Computed values

HSE06@PBE gives ferroelectric lithium tantalate(11-20) (R3c, no. 161) (d_slab = 10.4 Å) a calculated direct band gap of 5.317 eV. Experimentally, bulk LiTaO3 (R3c) has a smallest direct gap of 4.9 eV (298 K). HSEsol predicts that As4P3I3 (Cm, no. 8) (remark: doubtful: the gap is so narrow that the bands may be crossed or inverted) has a calculated direct band gap of 0.167 eV. SCAN predicts that a 2D sheet of ordered Sb2Se1.5Te1.5 (C2/m, no. 12) (1 ML) has a calculated direct band gap of 0.961 eV. DFT (PBE) predicts that a sheet of W2SSe3 (Pmn21) (3 layers) has a calculated direct band gap of 1.045 eV. MS2 predicts that the (1 0 0) surface of low cristobalite (silicon dioxide) (d_slab = 10.1 Å) has a calculated direct band gap of 2.759 eV. When bulk SiO2 (P42/mnm) is measured, the optical gap is 8.75 eV (single crystal, 290 K, optical absorption threshold). rev-vdW-DF2 gives a 2D sheet of tungstenite (tungsten disulphide) (P63/mmc, no. 194) (2-layer) a calculated direct band gap of 1.843 eV. In the lab, bulk WS2 (P63/mmc) shows a smallest direct gap of 1.98 eV (300 K, A exciton transition energy, exciton binding not added). rSCAN gives the (1 0 0) surface of rutile (titania) (d_slab = 4.6 Å) a calculated direct band gap of 3.636 eV. In the lab, bulk TiO2 (rutile, P42/mnm) shows a smallest direct gap of 3.2 eV. r2SCAN meta-GGA gives the (0 0 1) surface of zinc metastannate (ZnSnO3) (C2/m, no. 12) (d_slab = 22.9 Å) a calculated direct band gap of 2.076 eV. Measurements on bulk ZnSnO3 (R-3) find a band gap of 3.7 eV (powder, optical absorption).